Simulation summary

- SnSi2CGe2 [No. 156], Al replacing Sn (4-fold site), site fraction 1/6: PBEsol calculated energy of the lowest unoccupied state relative to the highest occupied state 0.000 eV
- Pb2SnSe3 [No. 71]: r²SCAN formation energy -0.59 eV/atom
- AlGa3N2P2 [No. 6]: PBEsol lattice parameter a 5.647 angstrom, cell length b 3.455 angstrom, c-axis lattice parameter 6.163 angstrom
- L12-ordered AgAu3: RPBE average volume per atom 18.9 Å^3/atom
- Hf3SnO8 [No. 71], Bi replacing Hf (site 1 of 2), site fraction 1/6: vdW-DF-cx substitution energy 8.79 eV
- ZrVWC2 (11-20) [No. 160], 9.3 Å thick layer: r²SCAN (remark: doubtful: it includes the strain energy of another functional's geometry) surface energy γ 2.96 J m⁻²
- SrF2, (110) film, about 8 Å thick, with calcium in place of the outermost strontium: optB88-vdW electron affinity χ 1.46 eV
- Pt2Mo-type VNi2 (001) [No. 71], 7.5 Å thick layer: PBEsol D(E) averaged from about 0.2 eV below to about 0.2 eV above EF 1.423 states/eV per atom
- MnFeNi (11-20) [No. 156], 3.6 Å thick layer: r²SCAN (remark: doubtful: it includes the strain energy of another functional's geometry) surface energy γ 3.11 J m⁻²
- ScBiSb2Se2Te4, sheet: SCAN (remark: doubtful) electron affinity χ 4.63 eV
- Ru5Rh [No. 12]: PBEsol average volume per atom 13.4 Å^3/atom
- Pb5Se3Te2 (100) [No. 12], 19.4 Å thick layer: HSE06 calculated E_gap 1.03 eV
- GaAlAsSb [No. 156], Sn replacing Al, site fraction 1/9: SevenNet-l3i5 (machine-learned potential) substitution energy 0.72 eV
- rock salt YbSe: r²SCAN average volume per atom 24.7 Å^3/atom; vs observed: volume 26.09 Å³/atom (diffraction)
- NiTi, (010) film, about 10 Å thick, with platinum in place of the outermost nickel: PBEsol average nearest-neighbor distance ⟨dNN⟩ 2.482 angstrom, z_max − z_min of the atomic positions 8.183 angstrom, separation between a replacement atom and the closest atom in the rest of the thin film 2.489 angstrom
- TaMoCN [No. 156]: PBE lattice parameter a 2.934 angstrom, c-axis lattice parameter 5.787 angstrom, density ρ 11.66 g/cc, average nearest-neighbor distance ⟨dNN⟩ 2.199 angstrom, minimum interatomic distance 2.184 angstrom